Simulation summary

KAg3Li4S4 (space group P-43m) / PBE / volume 19.8 Å³/atom
scandium aluminate (space group I4/mcm), external pressure of 16 GPa / rigid-ion Morse (force field) / volume 9.1 Å³/atom [experiment: ScAlO3 (Pnma) at ambient pressure: volume = 9.30 Å³/atom (diffraction)]
TaNiSi (space group F$\bar{4}$3m) / PET-OMat-S (machine-learned potential) / volume 15.1 Å³/atom
HfPt$_{2}$Se$_{6}$ (space group P$\bar{3}$m1) / PBE+D3(BJ) / volume 21.5 Å³/atom
Ba$_{2}$TaIrO$_{6}$ (space group P4/mmm), +4.5% biaxial strain parallel to (001) / PBEsol / volume 14.3 Å³/atom
wurtzite beryllium oxide (space group P6$_{3}$mc), +1% biaxial strain parallel to (0001) / LDA / volume 6.7 Å³/atom [experiment: unstrained BeO (P63mc): volume = 6.90 Å³/atom (diffraction)]
FeNi (space group R-3m) / PBEsol / volume 10.7 Å³/atom [experiment: FeNi (P4/mmm): volume = 11.49 Å³/atom (diffraction)]
SrFeNO2 (space group P4/mmm), at 2.5 GPa / PBEsol / volume 10.8 Å³/atom
siegenite (CoNi$_{2}$S$_{4}$) / r2SCAN / volume 14.5 Å³/atom
Pt$_{4}$Pd$_{2}$GeSi$_{2}$ (space group Immm) / PET-OMat-S (machine-learned potential) / volume 16.2 Å³/atom
In$_{2}$Ga$_{3}$AlAs$_{6}$ (space group Cm), +1% biaxial strain parallel to (001) / PBEsol / volume 24.7 Å³/atom
CuInSe2 (space group P-4m2) / PET-OMAD-S (machine-learned potential) / volume 24.1 Å³/atom [experiment: CuInSe2 (I-42d): volume = 24.26 Å³/atom (diffraction)]
InGa2Sb3 (space group P63mc) / r2SCAN / volume 31.0 Å³/atom
Sr$_{2}$ZrRuO$_{6}$ (space group P4/mmm) / SevenNet-0 (machine-learned potential) / volume 13.7 Å³/atom
rhombohedral BaTiO3 (space group R3m), +2% biaxial strain in the (0001) plane / rigid-ion Morse (force field) (remark: doubtful) / volume 13.2 Å³/atom [experiment: unstrained BaTiO3 (R3m): volume = 12.84 Å³/atom (diffraction)]
Ni$_{5}$AuZn$_{6}$ (space group Pmmm), uniaxial strain ∥ [100]: +1% / PBEsol / volume 12.1 Å³/atom
Heusler Co$_{2}$FeSi / LAK / volume 11.4 Å³/atom
HfZrTi$_{2}$N$_{4}$ (space group Cm) / PET-MAD-S 1.6 (machine-learned potential) / volume 10.8 Å³/atom
Ta$_{2}$CrC$_{2}$ (space group R$\bar{3}$m), spins antiparallel between neighbouring (0001) planes / PBEsol / volume 11.6 Å³/atom
Rb2KBiF6 (space group Fm-3m) / LDA / volume 20.1 Å³/atom [experiment: volume = 20.56 Å³/atom (diffraction)]
MoSiC$_{2}$ (space group R3m) / PET-MAD-S 1.6 (machine-learned potential) / volume 11.5 Å³/atom
AgNa$_{2}$N (space group P4/mmm) / PBEsol / volume 23.2 Å³/atom
CsHfF$_{3}$ (space group Pm$\bar{3}$m) / CHGNet 0.3.0 (machine-learned potential) / volume 18.2 Å³/atom
ordered Sn$_{0.3}$Ge$_{0.4}$Si$_{0.3}$ (space group Cm), -2% biaxial strain parallel to (001) / MACE-MPA-0 (machine-learned potential) / volume 25.0 Å³/atom
rock-salt SnS (space group Fm-3m), -1% biaxial strain in the (001) plane / PBE / volume 24.5 Å³/atom [experiment: unstrained SnS (Fm-3m): volume = 24.39 Å³/atom (diffraction)]
VSnS$_{3}$Se (space group P3m1) / PBE+D3(BJ) / volume 20.5 Å³/atom
fcc cadmium / LDA / volume 19.8 Å³/atom [experiment: Cd (P63/mmc): volume = 21.59 Å³/atom (diffraction)]
CdSnO$_{2}$ (space group P4/nmm) / PBE+D3(BJ) / volume 16.2 Å³/atom
Ba$_{10}$InAl$_{10}$Pb (space group Pmm2) / MACE-MPA-0 (machine-learned potential) / volume 32.9 Å³/atom
GeFe2O4 (space group I-42m) / PET-OMat-S (machine-learned potential) (remark: not the ground state; doubtful: it relaxed to a cell whose proportions differ from the given one's by over 8%) / volume 14.3 Å³/atom [experiment: GeFe2O4 (Fd-3m): volume = 10.63 Å³/atom (diffraction)]
Pb4Sn2Ta2O13 (space group Imm2) / SevenNet-l3i5 (machine-learned potential) / volume 14.8 Å³/atom
ordered Si$_{0.5}$Ge$_{0.5}$ (space group P$\bar{6}$m2) / Tersoff (force field) / volume 21.3 Å³/atom